* tetragonal Ni6Ge2P [I4/mmm]: r2SCAN calculated band gap 0.00 eV
* rhombohedral LiMn2O4 [R3m]: PBE calculated band gap 0.18 eV; vs experimental value: LiMn2O4 (Fd-3m): band gap = 1.2 eV
* CdAs2 [Pna21]: DD-r2SCANH with spin-orbit coupling calculated band gap 1.69 eV; vs experimental value: CdAs2 (I4122): band gap = 1.0 eV (298 K)
* hexagonal LaMn3Ni2 [P6/mmm]: r2SCAN calculated band gap 0.00 eV
* hexagonal Os3Pt [P6_3/mmc]: r2SCAN calculated band gap 0.00 eV
* triclinic H4P3O2Cl7 [P1]: r2SCAN+D4 calculated band gap 3.98 eV
* monoclinic RbTl3Te4 [C2]: r2SCAN calculated band gap 0.18 eV
* orthorhombic LuAsO4 [Cmcm]: PBE calculated band gap 3.47 eV
* rhombohedral K3As [R3m]: HSE06 calculated band gap 0.05 eV
* BaMn3O4 [C2/m]: r2SCAN+U calculated band gap 1.37 eV
* BiMnO3 [C2/c]: r2SCAN+U calculated band gap 0.32 eV; vs experimental value: band gap = 0.9 eV (monoclinic distorted perovskite, powder, soft X-ray emission and absorption)
* tetragonal PmZnSbO [P4/nmm]: HSE06 (remark: 4f levels left out) calculated band gap 0.84 eV
* monoclinic BiMnO(PO4) [P2_1/c]: r2SCAN+U calculated band gap 3.24 eV
* 6H-SiC [P63mc]: r2SCAN calculated band gap 2.39 eV; vs experimental value: band gap = 3.0 eV (6H, 300 K)
* triclinic NbTe2Br6 [P-1]: HSE06 calculated band gap 1.10 eV
* orthorhombic Mn5SiC2 [Cmcm]: r2SCAN calculated band gap 0.00 eV
* rhombohedral PbPtF6 [R-3]: HSE06 calculated band gap 4.11 eV
* trigonal Pb3Zn3WSi2O12F2 [P321]: HSE06 calculated band gap 4.73 eV
* MgMn2O4 [I41/amd]: r2SCAN+U calculated band gap 1.68 eV
* Hf2Ni6Be11 [R-3m]: r2SCAN calculated band gap 0.00 eV
* RuO(PO4) [C2/c]: PBE calculated band gap 0.07 eV
* tetragonal Cs4RhSbCl12 [P4/mmm]: HSE06 calculated band gap 1.09 eV
* orthorhombic Th3Ir3Pd2 [Cmcm]: r2SCAN calculated band gap 0.00 eV
* monoclinic KPdS2 [C2/m], start: r²SCAN: GW (G₀W₀@r2SCAN) calculated band gap 2.15 eV